We ran DFT-r2SCAN on G-phase Co16Hf6Si7 and found that its maximum local magnetic moment is 1.13 Bohr magnetons, its magnetisation μ0M is 0.00 T, its abs((N_↑ − N_↓)/(N_↑ + N_↓)) at EF is 0.00 % and its energetic preference for ferromagnetism over the lowest-lying alternative ordering is -24 meV per magnetic atom.

We ran r2SCANh on NaO7V3 (P1) and found that its E_f is -2.62 eV per atom.

We ran r2SCAN+rVV10 on the neutral Cd vacancy (V_Cd) in CdCu2Se2SnTe2 (Fmm2) and found that its vacancy-induced Δμ_tot is 0.00 Bohr magnetons.

We ran DFT-r2SCAN on ζ-C3Ta4 (R-3m) and found that its theoretical density is 14.68 g cm⁻³, its ΔE vs. competing phases is -2 meV per atom, its cohesive energy per atom is 8.52 eV per atom and its density of states at the Fermi energy is 0.20 per eV per atom.

We ran DFT-r2SCAN on Cu9Si2Y (I41/amd) and found that its theoretical density is 7.58 g cm⁻³, its ΔE vs. competing phases is 41 meV per atom, its cohesive energy per atom is 4.27 eV per atom and its density of states at the Fermi energy is 0.51 per eV per atom.

When AlSe (R3m) is calculated with r2SCAN+rVV10 (remark: no self-trapped carrier was found), the STH binding energy is 0.00 eV.

When the (0001) surface plane of Sn3Y5 (P63/mcm) is calculated with DFT-r2SCAN, the E_vac − EF is 2.64 eV.

When MgSe4SnTl2 (I-42m) is calculated with derived from a search for surface states (r2SCAN+rVV10) (remark: may differ on a face or cut of like energy; a narrow gap among heavy atoms, without spin-orbit coupling), the surface-to-bulk band gap ratio (semilocal DFT) is 100 %.

When Hf2Si2Zr (P4/mbm) is calculated with DFT-r2SCAN, the bulk modulus B is 144 GPa.

When AsCa2NZn (P21/m) is calculated with r2SCAN+rVV10, the cell volume per atom is 19.3 Å3/atom.

We ran r2SCAN+rVV10 on Te8Tm5 (C2/m) and found that its theoretical density is 7.00 g cm⁻³, its ΔE vs. competing phases is 63 meV per atom and its density of states at the Fermi energy is 0.37 per eV per atom.

When manganese(II) titanate-I is calculated with r2SCAN+U, the bulk modulus B is 176 GPa. As measured, MnTiO3 (R-3) has a bulk modulus of 170 GPa.

When spinel MgSc2Te4 is calculated with HSEsol, the E_f is -1.33 eV per atom.

When the (1-10) surface plane of HfNa2O7Si2 (P-1) is calculated with band alignment in G0W0 (on r2SCAN's bands), the ionisation potential of the most stable crystal face from one-shot GW is 8.32 eV and the G0W0 electron affinity is 0.41 eV.

When AlReSc (Imma) is calculated with DFT-r2SCAN, the theoretical density is 8.35 g cm⁻³, the ΔE vs. competing phases is 18 meV per atom, the cohesive energy per atom is 5.52 eV per atom and the density of states at the Fermi energy is 0.68 per eV per atom.

When the (21-30) surface plane of Se4Ti3 (P63/m) is calculated with DFT-r2SCAN, the E_vac − EF is 4.75 eV.

When substitutional As on the Se site (As_Se) in AgInSe4Si (I-4) is calculated with r2SCAN+rVV10, against HSE06's band edges, the distance of the deepest charge transition level from the closer band edge is 1.10 eV, the donor energy level below the bottom of the conduction band is 2.16 eV and the dopant acceptor ionization energy EA − EV is 1.10 eV.

When potassium disulfide (P-62m) is calculated with r2SCAN+rVV10, the total magnetic moment per atom is 0.00 μ_B/atom.

We ran band alignment in DD-RSH-CAM (as a correction to r2SCAN+rVV10) on the (010) surface plane of bismuth triazide (P-1) (against: Si) and found that its barrier for electrons from silicon by DD-RSH-CAM is 0.28 eV, its barrier for holes from silicon by DD-RSH-CAM is 2.39 eV and its limiting barrier from silicon by DD-RSH-CAM is 0.28 eV.

We ran r2SCAN+U on FeMgO10Ti4 (Amm2) and found that its maximum local magnetic moment is 3.40 Bohr magnetons, its magnetisation μ0M is 0.00 T and its energetic preference for ferromagnetism over the lowest-lying alternative ordering is -12 meV per magnetic atom.

When the (111) surface plane of Cu3Au-type Pt3Sc is calculated with DFT-r2SCAN, the adsorption energy of CO calculated with the r²SCAN functional is -2.095 eV.

We ran r2SCAN+rVV10 on potassium tetraselenoantimonate (R3c) and found that its bulk modulus B is 17 GPa.

We ran DFT-r2SCAN on B2LaRh2 (Fddd) and found that its total magnetic moment per atom is 0.00 μ_B/atom.

When the (041) surface of NbMoB (Cmcm) is calculated with DFT-PBEsol, the surface energy per unit area is 3.44 J/m^2.